Compound  Symmetry  System  Functional  Remark  Result  experimental value
FeNi5  Cmmm  -  DFT-PBEsol  -  lowest optical phonon at the zone centre (negative if imaginary) 192.5 cm⁻¹  -
Sc2Te2Se  No. 9  shear strain of +4.5% between the [010] and [001] directions  hybrid DFT (HSE06)  without LO-TO splitting  top optical phonon 281 cm⁻¹  -
Al6P3As2Sb  No. 25  -  DFT (r2SCAN)  -  density 3.217 g/cm³; mean distance to the nearest neighbour 2.431 Å; lattice constant a 4.002 Å; lattice constant b 4.002 Å; lattice constant c 16.97 Å; mean distance from the Al site to its 4 nearest neighbours 2.452 Å  -
magnesium zinc oxide MgZn4O5  No. 87  -  DFT (r2SCAN)  -  theoretical smallest direct gap 3.271 eV  Zn0.8Mg0.2O (alloy, Fm-3m): smallest direct gap 4.73 eV (film, abstract says band gap)
gallium selenide GaSe  No. 194  -  rev-vdW-DF2  -  theoretical band gap 0.00 eV  GaSe (layered): band gap 2.05 eV
WSnCu6Se4S4  No. 44  under biaxial strain of +0.8% in the (010) plane  DFT (r2SCAN)  -  volume 21.3 Å³ per atom  -
Ti2SiGe  No. 47  -  DFT-PBEsol  -  energy of formation -0.57 eV per atom  -
Hg2Zn2STe3  No. 160  -  MACE-MPA-0 (machine-learned potential)  -  elastic constant C44 14.98 GPa; Poisson's ratio (Hill average) 0.320; longitudinal speed of sound in a polycrystal 3.176 km/s; transverse speed of sound in a polycrystal 1.635 km/s; elastic Debye temperature 173.9 K  -
intermetallic TaRhIr2  No. 123  constrained to the TaRhNi2 lattice  hybrid DFT (HSE06)  -  theoretical band gap 0.00 eV  -
Pb2GeSi2  R-3m  -  PET-OMAD-S (machine-learned potential)  -  volume 26.6 Å³ per atom  -
TiZr3N4  Pmmm  -  DFT-PBEsol  -  resistivity at 300 K 17.0 μΩ cm  -
K2TeO3  No. 9  -  DFT-PBEsol  -  theoretical smallest direct gap 3.411 eV  -
BeMg3N2O  No. 123  -  PET-OMAD-S (machine-learned potential)  -  lowest optical phonon at the zone centre (negative if imaginary) 180.8 cm⁻¹; mean lattice thermal conductivity at 300 K 14.69 W/(m K); lattice thermal conductivity across the c axis at 300 K 17.60 W/(m K); lattice thermal conductivity along the c axis at 300 K 8.882 W/(m K); mean lattice thermal conductivity at 300 K with a single isotope of each element 15.25 W/(m K)  -
LuSi2NbO8  No. 119  -  DFT-PBEsol  -  elastic constant C33 474.7 GPa; elastic constant C44 95.83 GPa; Poisson's ratio (Hill average) 0.298; longitudinal speed of sound in a polycrystal 7.745 km/s; transverse speed of sound in a polycrystal 4.153 km/s; elastic Debye temperature 624.3 K  -
strontium bismuth zirconium oxide SrBi2ZrO6  No. 146  pressurized to 2 GPa  DFT-PBEsol  without LO-TO splitting  top optical phonon 613 cm⁻¹  -
strontium phosphide Sr3P2  No. 164  -  DFT-PBEsol  -  theoretical band gap 0.55 eV  -